K2CdTe2 [Ibam, orthorhombic]; r2SCAN+rVV10; formation energy: -1.0 eV per atom
Y2O2(O2) [C2/m], (11-1) surface; the study of adsorption in HSE06+D4 (starting from r2SCAN's structures); energy of adsorption of fluorine from D4-corrected HSE06: 0.79 eV
Nb2RuB2 [P4/mnc, tetragonal]; GGA-PBEsol; net spin moment: 0.0 μB per atom
Cr3Al2B2(111) surface [Cmmm, orthorhombic], spin polarization neglected; r2SCAN meta-GGA; E_vac − E_F: 4.5 eV
MoNiP [Pnma, orthorhombic]; r2SCAN meta-GGA; formation energy: -0.5 eV per atom
Mg5Pt10Si16(331) surface [F-43m, cubic]; r2SCAN meta-GGA; specific surface energy: 1.3 J m⁻²
Nb6Mo5Os [Immm, orthorhombic]; r2SCAN meta-GGA; K_0: 236 GPa
La2SbN [Cmce, orthorhombic]; r2SCAN+rVV10; average volume per atom: 27 Å³ per atom
Ca2Sn3O8 [R-3m], (0001) surface; r2SCAN+rVV10; ionization potential: 4.4 eV
ZrNi4In [F-43m]; r2SCAN meta-GGA; crystallographic density D_x: 9.07 g cm⁻³; signed distance to the hull of all other phases (positive above): -14 meV per atom; cohesive energy: 4.81 eV per atom; density of states at the Fermi level: 0.79 per eV per atom
Hg3In [C222, orthorhombic]; r2SCAN+rVV10; formation energy: 0.0 eV per atom
BaSr7Mn4Ge8O4S24 [Cm, monoclinic]; r2SCAN meta-GGA; crystallographic density D_x: 3.46 g cm⁻³; signed distance to the hull of all other phases (positive above): -1 meV per atom; cohesive energy: 4.40 eV per atom
K3SbS4 (potassium thioantimonate) [I-43m, cubic], spin polarization neglected; HSEsol; average volume per atom: 28 Å³ per atom [measured: K3SbS4 (Cmc21): volume = 29.12 Å³/atom (diffraction)]
Ca2SF2 [P-3m1, trigonal]; an estimate of Ce³⁺'s light (r2SCAN+U ΔSCF and a learned potential's force constants, scaled to measurement); est. Ce(III) 5d-to-4f transition energy in emission: 3.02 eV
CaPbAl4O8(100) surface [Imm2, orthorhombic]; r2SCAN+rVV10; semilocal EA: 2.60 eV; ionisation energy I at the semilocal level: 7.06 eV
CuPt5Se8 [F-43m, cubic]; r2SCAN meta-GGA; crystallographic density D_x: 9.57 g cm⁻³; signed distance to the hull of all other phases (positive above): 69 meV per atom; cohesive energy: 4.10 eV per atom; density of states at the Fermi level: 0.37 per eV per atom
YSc3O6 [Ia-3, cubic]; HSE06 hybrid DFT; calculated E_g: 5.4 eV
TmTaO4 [P2/c]; r2SCAN meta-GGA (remark: 4f moments left out); net spin moment: 0.0 μB per atom
Mo2Co3Si Laves phase(0001) surface, slab: large; the study of adsorption in BEEF-vdW (on RPBE's structures); BEEF-vdW uncertainty in the adsorption energy of NH3: 0.17 eV
Tl2Zr3Se6 [C2/m, monoclinic]; r2SCAN meta-GGA; crystallographic density D_x: 6.35 g cm⁻³; signed distance to the hull of all other phases (positive above): 16 meV per atom; cohesive energy: 4.61 eV per atom; density of states at the Fermi level: 0.41 per eV per atom
Ba6HfO8 [Fm-3m, cubic], element: O; r2SCAN, initial state alone; site-averaged O 1s BE (initial-state approximation): 525.99 eV; maximum O 1s BE difference between sites (initial-state estimate): 0.04 eV
Ta2B (ditantalum boride) [I4/m, tetragonal], (211) facet; r2SCAN meta-GGA; E_vac − E_F: 4.5 eV
Ag2CdSiS4 [I-42m, tetragonal], nickel substituting for silver; the study of a defect (r2SCAN, against HSE06's band edges); E_f(defect) at E_F = (E_V + E_C)/2 for the most favorable chemical potentials: 0.83 eV
CeTc4P2 [Cmmm, orthorhombic]; r2SCAN meta-GGA; maximum magnetic moment on an individual atom: 0.74 μB; μ_0M: 0.00 T; absolute value of the spin polarization at E_F: 0.00 %; energy by which FM order is favored over the best competing order: -9 meV per magnetic atom
SrSeO4 [P21/c]; r2SCAN meta-GGA; average volume per atom: 15 Å³ per atom [measured: volume = 14.52 Å³/atom (diffraction)]
Nb4C3 [R-3m]; r2SCAN meta-GGA; crystallographic density D_x: 7.74 g cm⁻³; cohesive energy: 7.59 eV per atom; density of states at the Fermi level: 0.257 per eV per atom
Sr2YTaO6 [P21/c]; HSE06 hybrid DFT; calculated smallest direct band-gap energy E_g,dir: 5.55 eV; crystallographic density D_x: 6.40 g cm⁻³; signed distance to the hull of all other phases (positive above): -36 meV per atom [measured: optical gap = 4.7 eV (at room temperature, from the onset of optical absorption)]
CaGeF6(100) surface [Fm-3m, cubic]; r2SCAN+rVV10; semilocal EA: 2.82 eV; ionisation energy I at the semilocal level: 10.15 eV
AgZr7O16 [P1]; PBE0; formation energy: -3.0 eV per atom
Zn3O(SO4)2 [P21/m], (10-2) surface; r2SCAN+rVV10; ionization potential: 7.7 eV
Hg2CdSeS2 [Cmc21]; r2SCAN+rVV10; crystallographic density D_x: 6.86 g cm⁻³; signed distance to the hull of all other phases (positive above): 43 meV per atom; cohesive energy: 2.33 eV per atom
Mg2Cd2TeSe3 [C2, monoclinic]; HSE06 hybrid DFT; calculated E_g: 2.4 eV